Computed values

We ran GGA-PBEsol on rhombohedral CdZnSi2O6 in R3 (+4.5% isotropic strain within the (0001) plane) and found that its mean electron effective mass is 0.27 electron masses.

We ran GGA-PBE on cubic LiIrAl2 in Fm-3m and found that its density of states within about 0.2 eV of the Fermi level is 0.395 states/eV per atom and its mean Fermi velocity is 7.732 10⁵ m/s.

When hexagonal AlTiGeN in P-6m2 (-3% (0001) biaxial strain, out-of-plane dimension fixed) is calculated with rev-vdW-DF2, the energy relative to the unstrained cell is 20.87 meV/atom and the mean in-plane stress, positive in tension is -7.089 GPa.

When tetragonal Pb2CaCl6 in I4/mmm is calculated with r²SCAN, the volume is 29.2 Å³ per atom.

We ran BLYP on AuGaSeTe in R3m and found that its density of states within about 0.2 eV of the Fermi level is 0.246 states/eV per atom and its mean Fermi velocity is 2.914 10⁵ m/s.

When Cd2AsCl in R3m is calculated with PET-OMAD-S (machine-learned potential), the formation energy is -0.32 eV per atom.

When an atomically thin sheet of TiSe2 (at the lattice parameters of HfSe2) is calculated with GGA-PBEsol, the ionization potential is 5.44 eV.

When SnSiSe4 in C2 is calculated with HSE, the calculated smallest direct gap is 1.878 eV.

When trigonal BeZn3S4 in P3m1 is calculated with GGA-PBEsol, the mean electron effective mass is 0.21 electron masses.

We ran r²SCAN on a sheet of MoO3 (-2% biaxial strain in its plane) and found that its energy relative to the unstrained cell is 8.863 meV/atom.

We ran LDA on SrCaSn2O6 in P4/mmm and found that its volume is 12.8 Å³ per atom.

We ran Buckingham (force field) on anatase (TiO2) (under 6 GPa) and found that its enthalpy relative to the fluorite structure is -18.18 meV/atom.

We ran HSE on TiSiO4 in Cc and found that its calculated smallest direct gap is 5.569 eV.

When wurtzite Si0.5Ge0.5 in P6_3mc (uniaxial strain ∥ [1-100]: -2.25%, transverse dimensions constant) is calculated with PET-MAD-S 1.6 (machine-learned potential) (remark: without LO-TO splitting), the highest zone-center phonon frequency is 422 cm⁻¹. In experiments on Si0.5Ge0.5 (diamond-type random alloy, Fd-3m), the highest zone-centre phonon is 490 cm⁻¹ (film, 300 K, Raman scattering).

We ran PET-MAD-S 1.6+D3(BJ) (machine-learned potential) on orthorhombic ordered Zr0.5Ti0.5O2 in Cmmm (uniaxial strain ∥ [001]: +1.5%, transverse dimensions constant) and found that its energy relative to the unstrained cell is 3.628 meV/atom and its uniaxial stress, positive in tension is 6.717 GPa.

We ran LDA on α-La2S3 and found that its longest distance from La to its first shell of neighbours is 3.074 Å.

We ran PBE+D4 on wurtzite CdSe and found that its calculated smallest direct gap is 0.674 eV. Experiment gives it a band gap of 1.7 eV (bulk).

When monoclinic MgTiO3 in C2/m (+1.5% isotropic strain within the (001) plane) is calculated with GGA-PBEsol, the lattice constant a is 11.33 Å, the lattice constant b is 2.981 Å, the lattice constant c is 6.505 Å, the density is 3.767 g/cm³, the mean distance to the nearest neighbour is 1.901 Å and the shortest distance from O to its first shell of neighbours is 1.757 Å. Experimentally, unstrained MgTiO3 (geikielite, R-3) has a density of 3.895 g/cm³.

When orthorhombic ordered Sn0.25Ge0.125Si0.625 in Cmm2 is calculated with r²SCAN, the lattice constant a is 8.088 Å, the lattice constant b is 8.110 Å, the lattice constant c is 5.782 Å, the density is 3.944 g/cm³ and the mean distance to the nearest neighbour is 2.445 Å.

We ran PET-OMAD-S (machine-learned potential) on tetragonal Cd3ZnS2Se2 in I4/mmm and found that its formation energy is -0.48 eV per atom.

We ran HSE on monoclinic In4PAs2Sb in Cm (remark: doubtful: the step to a band edge, which was taken from another method's bands, may not hold here) and found that its calculated band gap is 0.00 eV.

When rhombohedral ScGa2Al2N5 in R3m (under 5 GPa) is calculated with LDA, the mean electron effective mass is 1.46 electron masses.

When La2SO6 in C2/c (+1.6% biaxial strain in the (010) plane, other dimensions held) is calculated with GGA-PBE (remark: doubtful), the mean electron effective mass is 2.48 electron masses.

When B2 LiAu is calculated with PBE+D3, the volume is 14.0 Å³ per atom.